Computed values

compound; space group; theory; remark; cell volume per atom [Å³/atom]; experiment
Zn2AgY3; #123; OFR2; -; 22.4; -
Ca3SrGe2O8; #38; MACE-MPA-0 (machine-learned potential); -; 12.5; -
AuCuCs2Br6; #139; hybrid DFT (HSE06); -; 35.5; -
AgNi6Ir; #123; PET-OMat-S (machine-learned potential); -; 12.1; -
UZrS2Se2; #31; DFT (PBEsol); -; 19.5; -
Cd2SrK2O4; #12; r2SCAN+D3(BJ)-ATM; -; 18.4; -
CuAuNiCoN; #47; DFT (PBEsol); -; 11.0; -
Sn3GaSc2; #141; r2SCAN+D3(BJ); -; 21.6; -
ThBaSb2; #166; DFT (r2SCAN); -; 38.1; -
Ba8Sr6Ir; R-3; DFT (PBEsol); -; 53.4; -
NaPoSe2; #141; DFT (PBEsol); -; 26.5; -
BiLaKCsSe4; #10; SevenNet-0 (machine-learned potential); -; 34.6; -
RhV; #123; r2SCAN+rVV10; -; 13.3; volume = 13.58 Å³/atom (diffraction)
HgAgLiBr4; #82; PBEsol0; -; 29.6; -
CdBa; #51; DFT (r2SCAN); -; 38.0; -
CaNbVO6; Cm; DFT (r2SCAN); doubtful: the cells may differ in a second way, such as a distortion that only some of them made, so their differences needn't come from the stated change; 13.0; -
TaSiGe; #151; hybrid DFT (HSE06); -; 15.2; -
Al3Co3NbW; #99; DFT (PBEsol); -; 13.4; -
Ni4HfP2; #136; r2SCAN+rVV10; -; 11.8; -
La4AsPSe2; #5; DFT (PBEsol); -; 27.5; -
Au4HfMg3; #123; DFT (PBEsol); -; 17.7; -
Cd4Sn4SeS5Te2; I4mm; DFT (r2SCAN); -; 25.2; -
PtNi2IrSc2; #12; DFT (PBEsol); -; 14.9; -
AgInTeS; I212121; PET-MAD-S 1.6 (machine-learned potential); -; 28.8; -